Compound & Symmetry & expt. & Functional & Remark & Result \\
\hline
perovskite SmScO$_3$ & - & - & vdW-DF2 & - & elastic constant C33 264 GPa; elastic constant C44 80.3 GPa; elastic constant C66 96.6 GPa \\
CeIn$_3$ & #221 & volume 25.80 Å³/atom (diffraction) & revPBE & - & volume 26.9 Å³ per atom \\
dwornikite (NiSO$_4$·H$_2$O) & - & bulk modulus 60 GPa (monoclinic kieserite type (alpha), high-pressure crystallography) & r²SCAN+U, Reuss's bound, as under hydrostatic pressure & - & bulk modulus 63 GPa \\
rhombohedral CsGeBr3 & R3m & a = 7.905, c = 9.976 Å (powder X-ray diffraction) & LAK & - & lattice constant a 7.952 Å; lattice constant c 10.304 Å \\
orthorhombic Cs$_2$SO$_4$ & - & - & PBE+D3 & the highest polar mode's & TO phonon at Γ 1085 cm⁻¹ \\
Ba$_3$Sr$_2$Ti$_5$O$_{15}$ & #12 & - & DFT-PBE & - & volume 12.7 Å³ per atom \\
YbAgGe & #189 & - & MS2 & - & energy of formation -0.57 eV per atom \\
MoI$_2$ & #64 & - & vdW-DF2 & - & calculated band gap 1.44 eV \\